DFT results

| Crystal | Space group | Case | measured | Theory | Remark | Result |
|---|---|---|---|---|---|---|
| Sc<sub>2</sub>CoSiGe(010) surface | C2/m | film 5.9 angstroms in thickness | - | DFT (r2SCAN) | - | work function 4.02 eV |
| Al<sub>6</sub>N<sub>4</sub>AsP | Cm | - | - | TM | - | directional harmonic mean hole mass ⟨1/m<sub>h</sub>*⟩⁻¹ 0.999 m₀ |
| LaNi<sub>2</sub>BiSb(100) surface | P4/nmm | film 4.5 angstroms in thickness | - | DFT (r2SCAN) | - | work function 3.99 eV |
| LaW<sub>2</sub>Si<sub>2</sub>C | P4/mmm | substitutional Al impurity at the Si site, 1 in every 8 substituted | - | DFT (LDA) | doubtful: it includes the strain energy of another functional's geometry | substitutional energy 0.67 eV |
| Ti2WCu4Al | P21/m | - | - | DFT-PBEsol | without LO-TO splitting | highest Γ-point phonon frequency 333 cm^-1 |
| SrLaIr<sub>4</sub>Ge<sub>4</sub> | P4/mmm | substitutional Si impurity at the Ge site (site 1 of 2), 1 in every 16 substituted | - | DFT-PBEsol | - | electronic density of states near the Fermi level (within about 0.4 eV) 0.377 states/eV per atom |
| Sc<sub>2</sub>Cu<sub>2</sub>Sn | Cmmm | - | - | DFT (r2SCAN) | - | E<sub>f</sub> -0.46 eV/atom |
| Lu<sub>4</sub>In<sub>2</sub>C<sub>3</sub>At<sub>6</sub> | C2/m | - | - | r2SCAN+D3(BJ) | doubtful | average electron effective mass 0.13 m₀ |
| Hf<sub>2</sub>Nb<sub>2</sub>CN<sub>3</sub>(110) surface | P2/m | film 13.3 angstroms in thickness | - | HISS | - | electronic density of states near the Fermi level (within about 0.2 eV) 0.250 states/eV per atom |
| TiRh | Cmcm | - | TiRh (P4/mmm): volume 14.95 Å³/atom (diffraction) | DFT (r2SCAN) | - | V/N 15.1 Å³/atom |
| Sr<sub>2</sub>Ca<sub>4</sub>La | P3m1 | - | - | DFT (r2SCAN) | - | electronic density of states near the Fermi level (within about 0.2 eV) 1.376 states/eV per atom |
| Ca<sub>4</sub>CuNi<sub>3</sub>Si<sub>8</sub> | C2/m | - | - | DFT-PBEsol | - | V/N 17.1 Å³/atom |
| Mg2Sn2P3As | C2 | Se substituting for P (site 1 of 2), 1 in 12 | - | hybrid DFT (HSE06) | - | computed largest eigenvalue gap in the neighborhood of the Fermi level 1.384 eV; computed energy of the lowest unoccupied state relative to the highest occupied state 0.000 eV |
| Au<sub>3</sub>Ag<sub>7</sub>Sn | P3m1 | neutral Ag on the Au site, 33 atoms per supercell | - | DFT (r2SCAN) | - | average outward relaxation of the first-neighbor shell around the defect 0.004 Å; maximum change in position of a host atom 0.029 Å |
| Ge<sub>2</sub>Te<sub>2</sub>S(100) surface | Cmc2<sub>1</sub> | film 5.8 angstroms in thickness | - | DFT (r2SCAN) | - | work function 4.96 eV |
| SiTe<sub>2</sub> | C2/c | neutral Si self-interstitial, 36-atom supercell, Te-rich conditions | - | HSE06+D3(BJ) | doubtful: it includes the strain energy of another functional's geometry | formation energy 2.10 eV |
| Sn<sub>2</sub>SSe<sub>2</sub>Te | C2/m | substitutional Cl impurity at the Te site, 1 in every 4 substituted | - | hybrid DFT (HSE06) | - | computed largest eigenvalue gap in the neighborhood of the Fermi level 0.383 eV; computed energy of the lowest unoccupied state relative to the highest occupied state 0.000 eV |
| InGaSe<sub>2</sub> | P-6m2 | substitutional S impurity at the Se site (site 2 of 4), 1 in every 24 substituted | - | r2SCAN+D3(BJ) | - | lattice constant a 3.875 Å; length of lattice vector c 32.98 Å; average nearest-neighbor distance at the 3-coordinate dopant site 2.387 Å; relative change in volume per atom -0.489 % |
| LaCuCdAs<sub>2</sub> | P3m1 | - | - | DFT (r2SCAN) | - | lattice constant a 4.291 Å; length of lattice vector c 7.299 Å |
| ThNF(10-10) surface | R-3m | film 4.6 angstroms in thickness | - | DFT (r2SCAN) | - | nearest-neighbor distance averaged over all atoms 2.242 Å; separation of the film's two opposite outermost atomic planes 3.821 Å; closest atom–atom distance 1.996 Å |
| Ti2PtPdGe2 | Pm | neutral Pd-on-Pt antisite (site 3 of 4), 48-atom cell, from the pure elements | - | DFT-PBEsol | - | formation energy 0.69 eV |
| zinc-blende ZnS | F-43m | Re substituting for Zn, 12.5% Re | undoped ZnS (zinc blende, F-43m): band gap 3.7 eV | hybrid DFT (HSE06) | - | computed largest eigenvalue gap in the neighborhood of the Fermi level 1.221 eV; computed energy of the lowest unoccupied state relative to the highest occupied state 0.000 eV; total spin moment per cell 1 μ_B; largest atomic spin magnetic moment 0.669 μ_B |
| LaAuO(11-20) surface | R-3m | film 4.1 angstroms in thickness | - | DFT (r2SCAN) | - | computed smallest direct gap 1.573 eV |
| Cu<sub>2</sub>HgGeSe<sub>2</sub>Te<sub>2</sub>(110) surface | Fmm2 | film 14.9 angstroms in thickness | - | vdW-DF3-opt2 | - | computed band gap 0.00 eV |
| Nb<sub>4</sub>CuGaC<sub>2</sub>(11-20) surface | P-6m2 | film 6.2 angstroms in thickness | - | hybrid DFT (HSE06) | - | electronic density of states near the Fermi level (within about 0.2 eV) 0.426 states/eV per atom |
| Pt<sub>3</sub>S<sub>4</sub> | Pm-3n | - | - | DFT (r2SCAN) | - | V/N 19.7 Å³/atom |
| Ta<sub>3</sub>NbMn<sub>2</sub>(101) surface | P4/mmm | film 11.7 angstroms in thickness | - | DFT (LDA) | - | electronic density of states near the Fermi level (within about 0.2 eV) 0.982 states/eV per atom |
| ZnGa<sub>2</sub>Po<sub>4</sub> | I-42m | - | - | PET-MAD-S 1.6 (machine-learned potential) | - | E<sub>f</sub> -0.26 eV/atom |
| InGa<sub>4</sub>As<sub>4</sub>Sb(010) surface | Imm2 | film 8.3 angstroms in thickness | - | DFT (r2SCAN) | - | electron affinity χ 3.88 eV |
| RuIr<sub>2</sub>Si<sub>2</sub> | P-3m1 | substitutional Pd impurity at the Ir site, 1 in every 12 substituted | - | BEEF-vdW | - | electronic density of states near the Fermi level (within about 0.4 eV) 0.525 states/eV per atom |
| Hf<sub>2</sub>Pt<sub>3</sub>Pd(110) surface | P4mm | film 4.8 angstroms in thickness | - | DFT-PBEsol | doubtful | electronic density of states near the Fermi level (within about 0.2 eV) 0.559 states/eV per atom |
| GaAlAs<sub>2</sub>(11-20) surface | P-3m1 | film 11.2 angstroms in thickness | - | hybrid DFT (HSE06) | - | work function 5.73 eV |